{"formula": "cubic ReO₃", "sg": "Pm3̄m, No. 221", "xc": "RPBE", "a [angstrom]": 3.793, "experiment": "a = 3.734 Å (simple cubic)"}
{"formula": "tetragonal Cr₂B", "xc": "r²SCAN", "remark": "the lattice has imaginary phonons at 295 K in one or more functionals", "a [angstrom]": 5.108, "lattice parameter c [angstrom]": 4.243, "experiment": "a = 5.185, c = 4.316 Å (C16)"}
{"formula": "layered hexagonal (held flat) Ga0.75Sc0.25N with compensating vacancies on 4.17% of the cation sites and compensating vacancies on 4.17% of the N sites", "case": "stress-free, one quasi-random Ga34Sc12N46 cell", "xc": "r²SCAN", "lattice constant a [angstrom]": 3.409, "lattice constant c [angstrom]": 4.578}
{"formula": "rock-salt TaC", "sg": "Fm3̄m, No. 225", "xc": "r²SCAN", "a [angstrom]": 4.4619, "experiment": "a = 4.455 Å"}
{"formula": "gamma2′-AuCd", "case": "axes b < a < c", "xc": "r²SCAN", "a [angstrom]": 4.793, "b-axis lattice constant [angstrom]": 3.190, "lattice parameter c [angstrom]": 4.918, "experiment": "a = 4.76 Å (β', oP4, on the paper's own axes)"}
{"formula": "MgAu₂Ga", "sg": "P6₃/mmc, No. 194", "xc": "GGA-PBEsol", "a [angstrom]": 4.3763, "lattice parameter c [angstrom]": 8.6148, "experiment": "a = 4.402, c = 8.54 Å (297 K, diffraction)"}
{"formula": "Ga-substituted Al₀.₈₃Sc₀.₁₇N in the layered hexagonal phase, kept flat, with Ga at 8.33% cation-site occupancy", "case": "stress-free, one quasi-random Al36Sc8Ga4N48 cell", "xc": "r²SCAN+rVV10", "lattice constant a [angstrom]": 3.362, "lattice constant c [angstrom]": 4.246}
{"formula": "anatase-type TiO₂–GeO₂ superlattice with (001) stacking", "case": "1 and 1 cation planes in turn, stress-free, space group I-4m2, the ideal anatase cell's axes a ≤ b", "xc": "LDA", "remark": "not checked against measurements", "a [angstrom]": 3.667, "b lattice parameter [angstrom]": 3.667, "lattice parameter c [angstrom]": 9.610, "formula-unit volume [Å³]": 32.30}
{"formula": "CaZrO₃ crystallized in a perovskite lattice", "case": "(001) film at -2% biaxial strain, space group P21/m, pseudocubic axes a ≤ b", "xc": "GGA-PBEsol", "remark": "not checked against measurements", "a [angstrom]": 3.911, "b lattice parameter [angstrom]": 3.911, "lattice parameter c [angstrom]": 4.051, "formula-unit volume [Å³]": 61.93, "mean octahedron–anion–octahedron bond angle [degrees]": 143.9, "max(abs(α − 90°), abs(β − 90°), abs(γ − 90°)) [degrees]": 2.0}
{"formula": "scandium-doped wurtzite AlN (41.7% of cation sites) with dopants filling consecutive basal planes in turn", "case": "stress-free, Al28Sc20N48 cell", "xc": "LDA", "lattice constant a [angstrom]": 3.247, "lattice constant c [angstrom]": 5.096}
{"formula": "wurtzite AlN with In on 16.7% of the cation sites", "case": "(0001) film at -2% biaxial strain, one quasi-random Al40In8N48 cell", "xc": "r²SCAN", "remark": "not checked against measurements", "lattice constant a [angstrom]": 3.113, "lattice constant c [angstrom]": 5.166}
{"formula": "Si", "sg": "Fd3̄m, No. 227", "case": "under a constant hydrostatic tension of 2 GPa", "xc": "r²SCAN", "a [angstrom]": 5.479}
{"formula": "vacancy-compensated Sr-doped Pca2₁ HfO₂, Sr on 3.12% of cation sites and vacancies on 1.56% of O sites", "case": "stress-free, one quasi-random Hf31SrO63 cell", "xc": "HSE", "remark": "not checked against measurements", "lattice constant a [angstrom]": 5.257, "unit-cell parameter b [angstrom]": 5.041, "lattice constant c [angstrom]": 5.085}
{"formula": "wurtzite GaN", "case": "(0001) film at -2% biaxial strain", "xc": "GGA-PBEsol", "remark": "not checked against measurements", "lattice constant a [angstrom]": 3.119, "lattice constant c [angstrom]": 5.236}
{"formula": "vacancy-compensated Sr-doped Pca2₁ Hf₀.₇₅Zr₀.₂₅O₂, Sr on 3.12% of cation sites and vacancies on 1.56% of O sites", "case": "stress-free, one quasi-random Hf23Zr8SrO63 cell", "xc": "r²SCAN+rVV10", "remark": "not checked against measurements", "lattice constant a [angstrom]": 5.253, "unit-cell parameter b [angstrom]": 5.034, "lattice constant c [angstrom]": 5.076}
{"formula": "zb-Al₀.₇₅Sc₀.₂₅N:Si with Si on 18.8% of cation sites and compensating cation vacancies on 6.25%", "case": "stress-free, one quasi-random Al24Sc12Si9N48 cell", "xc": "LDA", "remark": "not checked against measurements", "lattice constant a [angstrom]": 4.400}
{"formula": "perovskite BaZrO3", "case": "(110) film at 0% biaxial strain, space group P-1, pseudocubic axes a ≤ b", "xc": "GGA-PBEsol", "remark": "not checked against measurements; its symmetry isn't settled", "a [angstrom]": 4.170, "b lattice parameter [angstrom]": 4.189, "lattice parameter c [angstrom]": 4.178, "formula-unit volume [Å³]": 72.98, "mean octahedron–anion–octahedron bond angle [degrees]": 172.7}
{"formula": "Ba3Sn5", "sg": "Cmcm", "case": "axes b < a < c", "xc": "r²SCAN", "a [angstrom]": 11.121, "b-axis lattice constant [angstrom]": 9.121, "lattice parameter c [angstrom]": 11.233, "experiment": "a = 10.995, b = 8.987, c = 11.176 Å (on the paper's own axes)"}
{"formula": "4-formula-unit SrTiO₃ perovskite supercell with 1 Ba substituted for Sr", "case": "(001) film clamped to the lattice of SrMoO3, space group Pmm2, pseudocubic axes a ≤ b", "xc": "r²SCAN+rVV10", "remark": "not checked against measurements; for one orientation of the dopants", "a [angstrom]": 3.961, "b lattice parameter [angstrom]": 3.961, "lattice parameter c [angstrom]": 3.893, "formula-unit volume [Å³]": 61.09, "mean octahedron–anion–octahedron bond angle [degrees]": 173.8}
{"formula": "Y–Si co-doped polar o-phase HfO₂ (Pca2_1) with Y on 12.5% and Si on 6.25% of cation sites, compensated by vacancies on 3.12% of O sites", "case": "stress-free, one quasi-random Hf26Y4Si2O62 cell", "xc": "GGA-PBEsol", "remark": "not checked against measurements; the polar phase is strongly distorted", "lattice constant a [angstrom]": 5.251, "unit-cell parameter b [angstrom]": 5.057, "lattice constant c [angstrom]": 5.091}
{"formula": "half-Heusler MgNiSb", "xc": "r²SCAN", "a [angstrom]": 6.033, "experiment": "a = 6.048 Å (cubic fluorite-like)"}
{"formula": "polar orthorhombic (Pca21) ZrO2 with Ti on 12.5% of the cation sites", "case": "(001) film at -2% biaxial strain, one quasi-random Zr28Ti4O64 cell", "xc": "LDA", "remark": "not checked against measurements", "lattice constant a [angstrom]": 5.082, "unit-cell parameter b [angstrom]": 4.872, "lattice constant c [angstrom]": 5.068}
{"formula": "Ruddlesden-Popper Sr₃Ti₂O₇ with Sr-site Ca substitution (x = 4/2 per formula unit)", "case": "lowest arrangement found, stress-free, space group Cmc21, the ideal Ruddlesden-Popper cell's axes a ≤ b", "xc": "GGA-PBEsol", "remark": "not checked against measurements", "a [angstrom]": 3.876, "b lattice parameter [angstrom]": 3.876, "lattice parameter c [angstrom]": 19.277, "formula-unit volume [Å³]": 144.76, "mean octahedron–anion–octahedron bond angle [degrees]": 165.8, "max(abs(α − 90°), abs(β − 90°), abs(γ − 90°)) [degrees]": 0.5}
{"formula": "layered hexagonal Al₀.₇₅Sc₀.₂₅N held planar, containing substitutional oxygen on 12.5% of anion sites compensated by vacancies on 4.17% of cation sites", "case": "stress-free, one quasi-random Al34Sc12N42O6 cell", "xc": "LDA", "remark": "not checked against measurements", "lattice constant a [angstrom]": 3.384, "lattice constant c [angstrom]": 4.166}
{"formula": "Y-substituted AlN in the layered hexagonal phase, kept flat, with Y at 16.7% cation-site occupancy", "case": "clamped to the wurtzite phase's (0001) plane at +2% biaxial strain, one quasi-random Al40Y8N48 cell", "xc": "LDA", "remark": "not checked against measurements", "lattice constant a [angstrom]": 3.270, "lattice constant c [angstrom]": 4.468}
{"formula": "layered hexagonal (held flat) GaN with Dy on 8.33% of the cation sites", "case": "stress-free, one quasi-random Ga44Dy4N48 cell", "xc": "LDA", "remark": "not checked against measurements", "lattice constant a [angstrom]": 3.341, "lattice constant c [angstrom]": 4.665}
{"formula": "AlN in the flat-layer P6_3/mmc-type hexagonal structure (planarity imposed), with Ca on 8.33% and Ta on 4.17% of cation sites", "case": "stress-free, one quasi-random Al42Ca4Ta2N48 cell", "xc": "GGA-PBEsol", "remark": "not checked against measurements", "lattice constant a [angstrom]": 3.372, "lattice constant c [angstrom]": 4.228}
{"formula": "a (110) superlattice of rutile TiO2 and SiO2", "case": "1 and 1 cation planes in turn, stress-free, space group Pmm2, the ideal rutile cell's axes a ≤ b", "xc": "r²SCAN+rVV10", "remark": "not checked against measurements", "a [angstrom]": 4.421, "b lattice parameter [angstrom]": 4.421, "lattice parameter c [angstrom]": 2.797, "formula-unit volume [Å³]": 27.34, "max(abs(α − 90°), abs(β − 90°), abs(γ − 90°)) [degrees]": 0.2}
{"formula": "w-Al₀.₆₇Sc₀.₃₃N:Lu with Lu at 4.17% of cation sites", "case": "stress-free, one quasi-random Al30Sc16Lu2N48 cell", "xc": "r²SCAN", "remark": "not checked against measurements", "lattice constant a [angstrom]": 3.293, "lattice constant c [angstrom]": 5.017}
{"formula": "rutile TiO2", "case": "(110) film strained 25% of the way to the lattice of RuO2, space group Cmmm, the ideal rutile cell's axes a ≤ b", "xc": "LDA", "remark": "not checked against measurements", "a [angstrom]": 4.526, "b lattice parameter [angstrom]": 4.526, "lattice parameter c [angstrom]": 2.959, "formula-unit volume [Å³]": 30.30, "max(abs(α − 90°), abs(β − 90°), abs(γ − 90°)) [degrees]": 0.1}
{"formula": "layered hexagonal (held flat) Al0.67Sc0.33N with B on 16.7% of the cation sites", "case": "stress-free, one quasi-random Al24Sc16B8N48 cell", "xc": "GGA-PBEsol", "remark": "not checked against measurements", "lattice constant a [angstrom]": 3.296, "lattice constant c [angstrom]": 4.558}
{"formula": "hafnium-doped, cation-deficient GaN, hexagonal BN-like polymorph with planarity enforced, 12.5% dopant and 4.17% compensating vacancies on cation sites", "case": "stress-free, one quasi-random Ga40Hf6N48 cell", "xc": "r²SCAN+rVV10", "remark": "not checked against measurements", "lattice constant a [angstrom]": 3.352, "lattice constant c [angstrom]": 4.692}